[HSE12s] tetragonal IrLiTl₂Cl₆ (I4/m): elastic constant C13 = 23.52 GPa, elastic constant C33 = 24.85 GPa, elastic constant C44 = 8.13 GPa, Poisson's ratio (Hill average) = 0.375, longitudinal speed of sound in a polycrystal = 2.499 km/s, transverse speed of sound in a polycrystal = 1.117 km/s
[HSE06] cubic AuCuEr₂ (Fm3̄m): volume = 21.7 Å³/atom
[PET-OMat-S (machine-learned potential)] TiCo5 (P-62m): lowest optical phonon at the zone centre (negative if imaginary) = 152.9 cm⁻¹
[rVV10] trigonal ZrIn₂F₆ (P3̄m1), (0001)-plane biaxial strain: -3.6%, cell clamped out of plane: energy relative to the unstrained cell = 9.744 meV/atom, mean in-plane stress, positive in tension = -2.801 GPa
[r2SCAN+SOC] tetragonal TaYSb (P4/nmm): formation energy = -0.67 eV/atom
[PBEsol] trigonal TaZnF₆ (P312): volume = 13.0 Å³/atom
[HSE06] trigonal WV₂TiN₄ (P3m1), constrained to the TiTa₂WN₄ lattice: computed band gap = 0.00 eV
[HSE06] cubic Ru₃FeCo₄ (Im3̄m): volume = 13.0 Å³/atom
[HSE06] orthorhombic AgCa (Cmcm): volume = 28.0 Å³/atom; vs expt.: volume = 27.22 Å³/atom (diffraction)
[PET-OMat-S (machine-learned potential)] hexagonal CdMg₂BN₃ (P6₃/mmc): elastic constant C44 = 24.85 GPa, Poisson's ratio (Hill average) = 0.357, longitudinal speed of sound in a polycrystal = 6.120 km/s, transverse speed of sound in a polycrystal = 2.887 km/s, elastic Debye temperature = 401.3 K
[LDA (VWN)] tetragonal AgPt₂Ti (I4/mmm): density of states within about 0.2 eV of the Fermi level = 0.449 states/eV per atom, mean Fermi velocity = 4.708 10⁵ m/s
[r²SCAN] PtCu3 (Pm-3m), +3% uniaxial strain along [110], other dimensions held: lowest optical phonon at the zone centre (negative if imaginary) = 126.7 cm⁻¹
[r²SCAN] trigonal Cd₂OSe (P3m1), pressure: 1 GPa: lattice constant a = 3.903 Å, lattice constant c = 6.546 Å, density = 6.149 g/cm³, mean distance to the nearest neighbour = 2.303 Å, mean distance from the Se site to its 4 nearest neighbours = 2.585 Å
[HSE06] rhombohedral SnCdPb₂Se₄ (R3m), uniaxial strain ∥ [0001]: -1.6% (remark: without LO-TO splitting): highest zone-center phonon frequency = 161 cm-1
[PBEsol+D3(BJ)] hexagonal TiSe (P6₃/mmc), uniaxial strain ∥ [0001]: -1% (remark: without LO-TO splitting): highest zone-center phonon frequency = 299 cm-1
[r²SCAN] hexagonal AlTi₂ (P6₃/mmc): resistivity from phonons at 300 K (in the basal plane) = 68.85 μΩ cm, resistivity from phonons at 300 K (along c) = 41.03 μΩ cm, electron-phonon coupling constant λ = 0.471, electrons' mean free path at 300 K = 2.513 nm
[r²SCAN] rhombohedral ZnGaInO₄ (R3m), (112̄0) biaxial strain, ε = -3%: energy relative to the unstrained cell = 16.51 meV/atom, mean in-plane stress, positive in tension = -7.237 GPa
[PET-OMat-S+D3(BJ) (machine-learned potential)] orthorhombic TeO₂ (Fdd2), applied [100]–[010] shear of +1.5% (remark: doubtful: it relaxed to a cell whose proportions differ from the given one's by over 8%): energy relative to the unstrained cell = 1.146 meV/atom, shear stress = 1.576 GPa
[GLLB-SC] trigonal Ga₈TeSe₇ (P3m1), uniaxial strain ∥ [112̄0]: -1.5%: computed smallest direct gap = 1.055 eV
[LDA] rhombohedral Ba₂NH (R3m): volume = 22.0 Å³/atom; vs expt.: Ba2NH (R-3m): volume = 23.97 Å³/atom (293 K, diffraction)
[HISS] tetragonal VZnAgO₄ (I4̄): volume = 15.5 Å³/atom
[r²SCAN] monoclinic Lu₂Si₂S₇ (C2/m): lowest optical phonon at the zone centre (negative if imaginary) = -155.2 cm⁻¹, mean electronic relative permittivity = 5.529, long-wavelength refractive index (mean over directions) = 2.351
[PBEsol] tetragonal NiPdNbTa (P4mm): phonon-limited resistivity at 300 K = 21.9 μΩ cm
[PBEsol] hexagonal AlGaZn₃ (P6₃mc): phonon-limited resistivity at 300 K = 8.0 μΩ cm